Formula & Symmetry & Case & Method & Remark & Result & experiment \\
\hline
Cr5FeSe3Te3 & P3m1 & - & r²SCAN & - & theoretical bandgap energy 0.0 eV & - \\
hafnium carbide (HfC) & P6$_3$mc, #186 & - & GGA-PBE & - & enthalpy of formation -0.5 eV per atom & HfC (cubic, Fm-3m): formation enthalpy -225.9 kJ/mol, or -1.171 eV/atom (298 K) \\
ScInGa$_2$O$_6$ (scandium indium gallium oxide) & P$\bar{3}$m1, #164 & (10$\bar{1}$0)-plane biaxial strain: -2% & GGA-PBEsol & - & lowest optical phonon frequency at Γ (imaginary shown as negative) 95.51 cm^-1; direction-averaged optical dielectric constant 4.480; directionally averaged long-wavelength refractive index 2.117 & - \\
Ti$_2$IrPdSi$_4$ (titanium iridium palladium silicide) & Pm, #6 & - & PET-OMat-S (machine-learned potential) & without LO-TO splitting & highest phonon wavenumber at q = 0 (without LO–TO splitting) 448 cm^-1 & - \\
Sr$_2$RuNbO$_6$ (strontium ruthenium niobium oxide) & I4/m, #87 & - & GGA-PBEsol & - & a-axis length 5.578 Å; c lattice constant 7.945 Å; crystallographic density D$_x$ 6.250 g/cc; nearest-neighbor distance averaged over all atoms 2.111 Å; shortest Sr nearest-neighbour distance 2.643 Å; longest center-to-vertex distance in the Sr coordination polyhedron 2.965 Å & - \\
PbTiO$_4$ (lead titanium oxide) & Cmmm, #65 & (001)-plane biaxial strain: +2.4% & PW91 & - & electron band mass 0.28 m0 & - \\
ordered InTe$_{0.5}$S$_{0.5}$ & Ima2, #46 & under uniaxial strain of +2% in the [100] direction, other dimensions fixed & r²SCAN & - & nearest-neighbor distance averaged over all atoms 2.835 Å; shortest S nearest-neighbour distance 2.505 Å; longest center-to-vertex distance in the S coordination polyhedron 2.505 Å & - \\
matlockite-type ClFSr & P4/nmm, #129 & - & SevenNet-l3i5 (machine-learned potential) & - & V/N 20 Å^3/atom & volume 19.74 Å³/atom (diffraction) \\
intermetallic AlCu & P4/mmm, #123 & uniaxially strained by -2.25% along [110] & GGA-PBE & - & lowest optical phonon frequency at Γ (imaginary shown as negative) 202.3 cm^-1 & - \\
anatase TiO2 & I41/amd & +3% biaxial strain in the (001) plane, other dimensions held & GGA-PBEsol & doubtful & lowest optical phonon frequency at Γ (imaginary shown as negative) -47.03 cm^-1; Δn (n$_e$ − n$_o$) -0.065 & unstrained TiO2 (anatase, I41/amd): size of the birefringence 0.073 (at 589 nm, uniaxial negative) \\
ordered CuIn$_{0.5}$Al$_{0.5}$O$_2$ & P$\bar{3}$1m, #162 & - & HSE & doubtful: it includes the strain energy of another functional's geometry & ΔE relative to the P$\bar{3}$m1 configuration -57.39 meV atom⁻¹ & - \\
NaCl-type cupric oxide & - & - & WC & doubtful: it includes the strain energy of another functional's geometry & enthalpy of formation -0.4 eV per atom & CuO (monoclinic, C2/c): formation enthalpy -157.3 kJ/mol \\
WTi2VO8 & Pmmm & -1% uniaxial strain along [100] & SevenNet-0 (machine-learned potential) & doubtful: it relaxed to a cell whose proportions differ from the given one's by over 8% & V/N 11 Å^3/atom & - \\
Ge$_4$OS$_3$ & Pm, #6 & uniaxially strained by -2.4% along [010] & GW (G₀W₀@PBE) & - & theoretical direct gap E$_g$,dir 1.899 eV & - \\
Hf$_3$V$_2$N$_5$ (hafnium vanadium nitride) & R$\bar{3}$m, #166 & - & MS2 & - & theoretical bandgap energy 0.0 eV & - \\
ordered Zr$_{0.5}$Ti$_{0.5}$VCo$_2$Si$_2$ & Pm, #6 & (001)-plane biaxial strain: +1% & PET-OMat-S (machine-learned potential) & - & V/N 13 Å^3/atom & - \\